{"formula": "L12 Pt3Zn", "sg": "Pm-3m", "xc": "GGA-PBEsol", "volume [Å³ per atom]": 15, "experiment": "volume = 14.75 Å³/atom (diffraction)"}
{"formula": "Pd2Ge", "sg": "P63/mmc", "xc": "AM05", "volume [Å³ per atom]": 15}
{"formula": "ordered PbSe0.125Te0.875", "sg": "#12", "xc": "GGA-PBE", "volume [Å³ per atom]": 35}
{"formula": "ordered ZnS0.5Te0.5", "sg": "#156", "xc": "r²SCAN", "volume [Å³ per atom]": 24}